Crystal, Space group, Case, experiment, Theory, Intraband plasma frequency [eV]
HfZr2N3, I4/mmm, "wavelength: 633, thickness: 10", -, "r²SCAN, from the optical spectrum", 7.34
Hf2S3, C2/m, -, -, "r²SCAN, from the optical spectrum", 4.28
Bi2ZnSr, I4/mmm, -, -, "r²SCAN+rVV10, from the optical spectrum", 4.07
In2Cd2Sr, I4/mmm, "wavelength: 300, thickness: 10", -, "PBEsol, from the optical spectrum", 5.96
TlNbTe2, P-6m2, "wavelength: 633, thickness: 10", -, "r²SCAN, from the optical spectrum", 3.03
SnRu3C, Pm-3m, -, -, "r²SCAN, from the optical spectrum", 3.61
Ga5Pd4Li7, P-43m, -, -, "r²SCAN, from the optical spectrum", 6.37
Bi3Sr4Te, Pm-3m, -, -, "r²SCAN, from the optical spectrum", 2.64
Th2KSb4Te2, I4/mmm, -, -, "r²SCAN+rVV10, from the optical spectrum", 4.65
MgB, P63/mmc, -, -, "r²SCAN, from the optical spectrum", 5.27
C49 HfSi2, Cmcm, -, plasma energy = 1.5 eV (Drude parameters from optical data collated by Nava et al.), "r²SCAN+rVV10, from the optical spectrum", 3.95
TlCu2Sr2, R-3m, "wavelength: 555, thickness: 10", -, "PBEsol, from the optical spectrum", 4.33
BiZr2, I4/mmm, -, -, "r²SCAN+rVV10, from the optical spectrum", 3.66
CaBeAs2, I4/mmm, -, -, "r²SCAN, from the optical spectrum", 4.36
niobium(IV) oxide (NbO2), I41/amd, -, -, "r²SCAN, from the optical spectrum", 5.04
AlCu2, I4/mmm, -, -, "r²SCAN, from the optical spectrum", 7.78
Y6Se5, C2/m, "wavelength: 633, thickness: 10", -, "PBEsol, from the optical spectrum", 2.62
Y2SrTe3Se3, Pmmn, -, -, "r²SCAN+rVV10, from the optical spectrum", 5.12
LuRh3, Pm-3m, -, -, "r²SCAN+rVV10, from the optical spectrum", 5.93
Zr4AlN5, P3m1, -, -, "r²SCAN, from the optical spectrum", 4.41
Bi2AgSrO6, Cmmm, -, -, "r²SCAN, from the optical spectrum", 2.32
Al5Cu12Ca2, R-3m, -, -, "r²SCAN, from the optical spectrum", 4.24
Sc3CdC, Pm-3m, -, -, "r²SCAN, from the optical spectrum", 2.48
Ag3CuMg5, P-31m, -, -, "r²SCAN, from the optical spectrum", 6.98